rock-salt PbSe in Fm-3m was studied in SevenNet-l3i5 (machine-learned potential), where its mean atomic volume equals 30.1 Å3/atom. Experimentally, PbSe (Fm-3m) has a volume of 28.45 Å³/atom (120 K, diffraction).
Cd4Zn3HgSe8 in Cm was studied in PET-MAD-S 1.6 (machine-learned potential), where its mean atomic volume equals 26.5 Å3/atom.
Ru8Ge2BP in I4mm, tetragonal was studied in PET-OMat-S (machine-learned potential), where its mean atomic volume equals 13.8 Å3/atom.
KTl2Li3I3Br3 in Cm, monoclinic was studied in DFT (r2SCAN), where its mean atomic volume equals 31.5 Å3/atom.
Within DFT (PBE), Ni6GeSi5 in Pm, monoclinic is found to have a mean atomic volume of 12.0 Å3/atom.
SrZrO3 (strontium zirconate) in Imma, orthorhombic was studied in rigid-ion Morse (force field), where its mean atomic volume equals 14.1 Å3/atom. When SrZrO3 (Pnma) is measured, the volume is 13.79 Å³/atom (diffraction).
Within DFT (PBE), half-Heusler MgPtSb in F-43m, cubic is found to have a mean atomic volume of 21.3 Å3/atom.
Ca2NI in R-3m, rhombohedral was studied in PET-OMat-S+D3(BJ) (machine-learned potential), where its mean atomic volume equals 22.2 Å3/atom.
CoPd in P4/mmm was studied in rSCAN, where its mean atomic volume equals 13.1 Å3/atom.
Within RPBE, ordered Mg0.75Cd0.25O in P-43m, cubic is found to have a mean atomic volume of 13.7 Å3/atom.
Within MACE-MPA-0 (machine-learned potential), Cd3Ga2SnO8 in Cm, monoclinic is found to have a mean atomic volume of 13.4 Å3/atom.
Within PET-MAD-S 1.6 (machine-learned potential), KCl (potassium chloride) in Pm-3m, cubic is found to have a mean atomic volume of 26.8 Å3/atom. In experiments on KCl (Fm-3m), the volume is 31.08 Å³/atom (298 K, diffraction).
InAlPAs in Pmm2, orthorhombic was studied in DFT (r2SCAN), where its mean atomic volume equals 24.2 Å3/atom.
CSi3 in P-4m2, tetragonal was studied in GFN1-xTB (tight binding), where its mean atomic volume equals 16.0 Å3/atom.
Within r²SCAN+D3(BJ), PdPtSTe in R3m, rhombohedral is found to have a mean atomic volume of 19.8 Å3/atom.
CsKNb2O6 in P4/mmm, tetragonal was studied in MACE-MPA-0 (machine-learned potential), where its mean atomic volume equals 14.0 Å3/atom.
Within GFN1-xTB (tight binding), Ga2Al2NAsP2 in Pm is found to have a mean atomic volume of 19.8 Å3/atom.
Ba2SrCo3O6 in C2, monoclinic was studied in PET-OMat-S (machine-learned potential), where its mean atomic volume equals 16.8 Å3/atom.
ordered Hf0.5Ti0.5O2 in C2/m, monoclinic was studied in DFT (PBEsol), where its mean atomic volume equals 12.6 Å3/atom.
Within PBE+D3(BJ), Bi2Sb2TeS5 in Cm is found to have a mean atomic volume of 26.0 Å3/atom.
CaPbTi2O6 in Pmm2 was studied in DFT (PBEsol), where its mean atomic volume equals 12.6 Å3/atom.
wurtzite zinc selenide was studied in MACE-MPA-0 (machine-learned potential), where its mean atomic volume equals 23.8 Å3/atom. Measurements on it find a volume of 22.39 Å³/atom (diffraction).
ZrTiNi8As4 in Cmmm, orthorhombic was studied in PET-OMat-S (machine-learned potential), where its mean atomic volume equals 13.1 Å3/atom.
Within MACE-MPA-0 (machine-learned potential), Nb4CN3 in Pm-3m, cubic is found to have a mean atomic volume of 11.1 Å3/atom.
Within DFT (PBEsol), AuZnGa in P-62m, hexagonal is found to have a mean atomic volume of 16.4 Å3/atom.
Within DFT (PBEsol), NaLiAl2Se4 in C222_1, orthorhombic is found to have a mean atomic volume of 25.1 Å3/atom.
Within PBE+D3(BJ), ordered In0.25Ga0.75Se in Cm, monoclinic is found to have a mean atomic volume of 25.7 Å3/atom.
Within DFT (PBEsol), PtCu2 in P21/m is found to have a mean atomic volume of 12.8 Å3/atom.
Within DFT (PBE), In2PAs in I-42d is found to have a mean atomic volume of 28.0 Å3/atom.
Within MS2, K4TaNb3S12 in R3m is found to have a mean atomic volume of 23.7 Å3/atom.
Within PET-OMat-S (machine-learned potential), Y2PtZn in P4/mmm is found to have a mean atomic volume of 22.1 Å3/atom.
Fe4Co in I4/m, tetragonal was studied in MEAM (force field), where its mean atomic volume equals 11.7 Å3/atom.